First-principles data

compound & symmetry & case & method & result & experiment \\
\hline
Si$_{2}$Sb$_{2}$Te & P2/c & - & r²SCAN+rVV10 & theoretical density 5.15 g/cc; energy above the lowest-energy combination of other phases 41 meV/atom; cohesion energy 3.55 eV/atom; N(E$_{F}$) 0.06 per eV per atom & - \\
La$_{3}$Pt$_{2}$Au$_{3}$Bi & P$\bar{6}$2m & - & DFT (PBEsol) & average volume per atom 23.4 Å³/atom & - \\
Fe$_{5}$AlB$_{2}$ & I4/mcm & - & r²SCAN with spin-orbit coupling in second variation & orbital moment m$_{L}$ of the most magnetic atom calculated with r²SCAN 0.041 μB & - \\
Ni$_{2}$InGaO$_{5}$ & P2$_{1}$/c & - & r²SCAN+U & net magnetization 0.00 μB/atom & - \\
Al2(N3)3N & R-3m & - & r2SCAN meta-GGA & electronic contribution to the dielectric constant from r2SCAN 2.00 & - \\
Cs2Cu2Te7Se & P21 & - & r²SCAN+rVV10 & shear modulus G 11 GPa; Young's modulus of elasticity 27 GPa & - \\
TiFeGe & Pnma & - & r2SCAN meta-GGA & average volume per atom 14.3 Å³/atom & - \\
Rb$_{2}$CuVO$_{4}$ & F$\bar{4}$3m & - & r2SCAN meta-GGA & average volume per atom 18.6 Å³/atom & - \\
Y$_{2}$Sc$_{2}$ZrP$_{3}$ & P1 & - & r²SCAN+rVV10 & theoretical density 4.15 g/cc; energy above the lowest-energy combination of other phases 113 meV/atom; cohesion energy 5.51 eV/atom; N(E$_{F}$) 0.34 per eV per atom & - \\
Bi$_{2}$Cu$_{4}$Te$_{3}$Se$_{2}$ & R$\bar{3}$m & - & HSEsol & calculated bandgap 0.00 eV & - \\
ScTi$_{4}$Mn$_{2}$ & R$\bar{3}$m & (11$\bar{2}$0) face & r2SCAN meta-GGA & E$_{vac}$ − E$_{F}$ 4.14 eV & - \\
CdMn$_{3}$O$_{4}$ & P$\bar{4}$3m & - & r²SCAN+U & theoretical density 5.06 g/cc; energy above the lowest-energy combination of other phases 42 meV/atom & - \\
terbium vanadate & I4$_{1}$/a & spin polarization neglected & r2SCAN meta-GGA & average volume per atom 11.9 Å³/atom & TbVO4 (I41/amd): volume 13.58 Å³/atom (diffraction) \\
Zr(CO3)2 & P31c & - & r²SCAN+rVV10 & average volume per atom 13.5 Å³/atom & - \\
Cu$_{2}$ScGaS$_{4}$ & I$\bar{4}$ & - & r2SCAN meta-GGA & B$_{0}$ 80 GPa & - \\
Nb$_{2}$VMn$_{6}$ & P1 & (110) face & r2SCAN meta-GGA & surface energy σ 2.13 J/m² & - \\